Simulation summary

When Pt6AgIn [P4/mmm] (-2% biaxial strain parallel to (110)) is calculated with r²SCAN, the average DOS within approximately ±0.2 eV of the Fermi level is 0.818 states/eV per atom, the E(ε) − E(0) is 9.483 meV per atom and the average in-plane normal stress (+ tensile, − compressive) is -4.619 GPa. We ran PBE on WO3 [Cmcm] and found that its volume per atom is 14.4 Å^3/atom. Experiment gives WO3 (P21/c) a volume of 13.24 Å³/atom (diffraction). We ran optB88-vdW on ZnGeS2 [P4mm] (remark: without LO-TO splitting) and found that its highest-frequency Γ mode without LO–TO splitting is 299 cm⁻¹. When BaPbHf2O6 [Amm2] is calculated with PBE, the computed E_gap is 3.72 eV.